| compound | space group | case | experiment | functional | remark | result |
|---|---|---|---|---|---|---|
| RbTiO(AsO4) (RTA) | Pna2_1 | - | - | PBE0 | - | static k value 15.4 |
| thallium mercury telluride Tl2Hg3Te4 | C2/c | - | volume 31.42 Å³/atom (293 K, diffraction) | GGA-PBE | - | cell volume per atom 35.5 Å3/atom |
| CsErZnSe3 | Cmcm | - | - | GGA-PBE | - | formation energy per atom -1.42 eV atom⁻¹ |
| antifluorite dipotassium monosulfide | - | - | a = 7.39 Å (fluorite, X-ray diffraction) | r²SCAN | - | unit-cell parameter a 7.406 Å |
| Mg3Al2Si3O12 | Ia-3d | - | bulk modulus 173 GPa (pyrope garnet, adiabatic) | GGA-PBEsol | - | bulk modulus B_0 166 GPa |
| pyrite-type zinc disulfide | - | - | - | AM05 | - | cell volume per atom 17.1 Å3/atom |
| CdI2-type vanadous chloride | - | - | - | DFT-LDA | - | V spin magnetic moment m_s 1.84 μ_B |
| Gd2CuO4 (gadolinium copper oxide) | I4/mmm | r2SCAN+U relaxed structure | electronic permittivity 5.9 (single crystal, in the basal plane, 300 K, infrared reflectance) | PBEsol+U | on the structure from r²SCAN+U | electronic dielectric constant 6.93 |
| UN | Fm-3m | - | - | DFT-LDA | - | magnetic moment per atom 0.51 μB/atom |
| Ce3Ga3Ge2O10S3 | P-62c | - | - | r²SCAN+rVV10 | - | formation energy per atom -2.39 eV atom⁻¹ |
| AlN (aluminium nitride) | - | - | zone-centre LO phonon 888 cm⁻¹ (wurtzite, 298 K, A1, Raman scattering) | r²SCAN+D4 | the highest of several in any direction | ω_LO(q → 0) 932 cm^-1 |
| rocksalt ytterbium(II) sulfide | - | - | - | RPBE | - | aggregate shear modulus 44.8 GPa; isotropic Young's modulus 105 GPa; Poisson coefficient ν in the isotropic approximation 0.168; elastic stiffness c11 135 GPa; elastic stiffness c12 11.3 GPa; elastic stiffness c13 11.3 GPa |